First-principles data

When Cd$_{31}$MnSe$_{32}$ (space group P$\bar{1}$) is calculated with DFT-r2SCAN, the density is 6.85 g/cm³, the energy above competing phases is 103 meV/atom and the cohesive energy is 2.50 eV/atom.
We ran DFT-r2SCAN on CuTiO$_{3}$ (copper(II) titanate) (space group P2$_{1}$/c) and found that its formation energy is -2.21 eV per atom.
When ScTa$_{2}$S$_{6}$ (space group C2/m) is calculated with r2SCAN+D4, the net magnetic moment is 0.00 μB per atom.
We ran DFT-r2SCAN on BaIrO5 (space group P-1) and found that its largest atomic moment is 0.24 μB, its magnetisation is 0.00 T and its lead of parallel spins over the best other order is -30 meV per magnetic atom.
We ran DFT-r2SCAN on ZnGaAlO$_{4}$ (110) (space group Imma) and found that its surface energy is 1.50 J/m².
Experimentally, BiMgVO5 (P21/c) has a density of 5.455 g/cm³ (powder, calculated from X-ray cell, X-ray diffraction). When BiMgVO$_{5}$ (space group P2$_{1}$/c) is calculated with r2SCAN+U, the density is 5.43 g/cm³ and the energy above competing phases is -19 meV/atom.
We ran a learned potential (on structures that it relaxed and DFT didn't) on ilmenite-type zinc metagermanate (ion: Cu, by: interstitial, directions: 1) and found that its migration barrier for interstitial Cu along the easiest path, by a learned potential is 0.985 eV.
When B2 CoGa (110) is calculated with DFT-r2SCAN (remark: on (110), O next to Co and Ga, H to Co), the energy of H2O's fragments side by side in r2SCAN is -0.54 eV.
When YAuSn (space group P6$_{3}$mc) is calculated with r2SCAN+rVV10, the calculated band gap is 0.00 eV.
When DyRhSb (space group Pnma) is calculated with DFT-r2SCAN, the volume is 21.1 Å³ per atom.
We ran r2SCAN+rVV10 on Na$_{2}$HgPb (space group Cmcm) and found that its elongation of the equilibrium shape is 1, its flatness of the equilibrium shape is 1.168, its share of the equilibrium shape on its main form of face is 26 %, its mean surface energy of the equilibrium shape is 0.45 J/m², its formation energy of a 5 nm particle is -0.123 eV per atom and its sphericity of the equilibrium shape is 0.94.
When a dilute Fe solute in Hf2CoSi2 (space group C2/m) is calculated with DFT-r2SCAN, the heat of solution of Fe is -0.34 eV, the heat of solution of Fe at saturation is -0.01 eV and the change of volume by one atom of Fe is 1.0 Å³.
We ran DFT-r2SCAN on Pd$_{6}$SnSbTe (space group I4mm) and found that its volume is 18.8 Å³ per atom.
When Ga on Si's site in SiO2 (space group Ibam) is calculated with the study of a defect (r2SCAN, against HSE06's band edges, with one trapped carrier's self-interaction removed), the defect's formation energy in mid-gap, under the growth that favours it is 0.87 eV.
We ran DFT-r2SCAN on RhPt$_{3}$ (213) (space group I4/mmm) and found that its work function is 5.24 eV.
When La$_{3}$Zn$_{11}$ (space group Immm) is calculated with RPBE (remark: −1.04 eV on another face), the adsorption energy of N by RPBE is -0.76 eV.
We ran DFT-HSE06 on Rb$_{2}$SeS (space group P31m) and found that its calculated band gap is 2.25 eV.
We ran r2SCAN+rVV10 on In2GaAs3 (space group I-4m2) and found that its volume is 26.2 Å³ per atom.
When YZn$_{11}$ (210) (space group I4$_{1}$/amd) is calculated with RPBE (remark: relaxed again to a volume 9% larger than its try's), the adsorption energy of O by RPBE is -0.74 eV, the adsorption energy of CO by RPBE is -0.68 eV and the adsorption energy of O less that of CO by RPBE is -0.07 eV.
We ran r2SCAN+U on TiTaSbO$_{6}$ (space group Cc) and found that its calculated band gap is 2.93 eV.
We ran r2SCAN0 on Sr23Hf4RuO32 (space group Cmmm) and found that its formation energy is -3.08 eV per atom.
We ran r2SCAN with the RPA's correction on a neutral Pd monovacancy in MgPd$_{2}$Ag (space group I4/mmm) and found that its energy of a vacancy of Pd with the RPA's correction is 1.45 eV.
We ran DFT-PBEsol on CuAsO$_{4}$ (space group C2/c) (remark: with most of the surface rearranged) and found that its mean surface energy of the equilibrium shape is 0.436 J/m², its share of the equilibrium shape on its main form of face is 62 %, its flatness of the equilibrium shape is 1.02, its elongation of the equilibrium shape is 1.37, its sphericity of the equilibrium shape is 0.84 and its formation energy of a 5 nm particle is -0.831 eV per atom.
When ZnAlBS4 (space group I-4) is calculated with DFT-r2SCAN, the electronic permittivity by r2SCAN is 5.18.
We ran DFT-r2SCAN on CoNiAs$_{2}$ (space group P$\bar{3}$m1) (remark: the magnetic order is undecided) and found that its largest atomic moment is 0.38 μB, its magnetisation is 0.00 T, its size of the spin polarisation at Fermi level is 0.00 % and its lead of parallel spins over the best other order is -4 meV per magnetic atom.
When Y5Ir2O12 (space group C2/m) is calculated with DFT-HSE06, the calculated band gap is 0.73 eV.
We ran DFT-HSE06 on Sr3(BO3)As (space group P63/mmc) and found that its calculated least direct gap is 3.03 eV.
Experiment gives Y2CH2 (P-3m1) a volume of 13.88 Å³/atom (diffraction). When Y$_{2}$CH$_{2}$ (space group P$\bar{3}$m1) is calculated with r2SCAN+rVV10, the volume is 13.9 Å³ per atom.
Experiment gives Si3N4 (P31c) an optical gap of 5.6 eV (powder, diffuse reflectance edge). We ran DD-r2SCANH on α-trisilicon tetranitride and found that its calculated band gap is 7.29 eV.
We ran DFT-HSE06 on Ba$_{2}$PbTeO$_{6}$ (space group C2/m) and found that its net magnetic moment is 0.00 μB per atom.
When V4C3 (space group Cmmm) is calculated with a search for other structures (r2SCAN, from learned potentials' guesses), the height above the crystal of the lowest other structure that a search finds is -48 meV per atom.
When NiAuIn$_{2}$ (10$\bar{1}$0) (space group P$\bar{3}$m1) is calculated with the study of adsorption in HSE06+D4 (starting from r2SCAN's structures), the adsorption energy of H by HSE06+D4 is -0.30 eV, the adsorption energy of CO by HSE06+D4 is -1.22 eV and the adsorption energy of H less that of CO by HSE06+D4 is 0.91 eV.